formula; space group; system; theory; remark; result; observed
α-SrTa₂O₆; -; -; HSE06+D3; -; "lattice constant a 10.958 Å; lattice constant b 7.579 Å; lattice constant c 5.572 Å"; a = 11.013, b = 7.632, c = 5.621 Å (diffraction, on the paper's own axes)
TlSe-type TlInTe₂; -; on the r2SCAN+rVV10 structure; HISS; -; calculated least direct gap 1.19 eV; -
rock-salt NaBr; -; -; r²SCAN+D3; -; "elastic constant C33 54.0 GPa; elastic constant C44 11.1 GPa; elastic constant C66 11.1 GPa"; C44 10 GPa
CdCl2-type CoCl2; R-3m; -; LAK; -; formation energy -1.2 eV per atom; formation enthalpy -313 kJ/mol, or -1.08 eV/atom (CdCl2 type)
Cr5Ge3; I4/mcm; -; DFT-LDA; -; volume 12 Å³ per atom; -
TiMn2; P63/mmc; -; HSE06 hybrid DFT; -; formation energy 0.1 eV per atom; formation enthalpy -87 kJ/mol, or -0.3 eV per atom (give or take 0.023, at 298 K, by drop calorimetry)
CeMoO4Cl; Pc; -; PBE+D3; in its own antiferromagnetic order; magnetic moment 0.0 μB per atom; -
anti-CdCl2-type Y₂C; -; -; r2SCAN meta-GGA; -; calculated band gap 0.0 eV; band gap 0 eV (metallic, no gap)
spinel CdCr₂S₄; -; -; revPBE; -; electronic permittivity 9.85; electronic permittivity 7.84 (spinel, 79 K)
monoclinic MgWO₄; -; -; PBE+U; the highest polar mode's; TO phonon at Γ 837 cm⁻¹; -
A15 Zr3Au; Pm-3n; -; PET-MAD (a learned potential that was trained on r²SCAN), at its own relaxed structure and not DFT's; -; volume 21 Å³ per atom; volume 20.64 Å³/atom (diffraction)
C15 ScAl₂; -; -; r2SCAN meta-GGA; -; formation energy -0.5 eV per atom; formation enthalpy -141.6 kJ/mol, or -0.4892 eV/atom (reaction calorimetry)
B1 LiBr; -; -; rev-vdW-DF2; -; volume 20 Å³ per atom; volume 20.81 Å³/atom (diffraction)
CoNb2O6; Pbcn; -; r²SCAN+rVV10; -; formation energy -2.6 eV per atom; -
beta-UO₃; -; -; RPBE; it relaxed far from the starting structure; volume 18 Å³ per atom; UO3 (Pm-3m): volume 17.82 Å³/atom (diffraction)
CdI2-type PdTe₂; -; -; HSE06 hybrid DFT; -; "lattice constant a 4.065 Å; lattice constant c 5.114 Å"; a = 4.037, c = 5.13 Å (X-ray diffraction)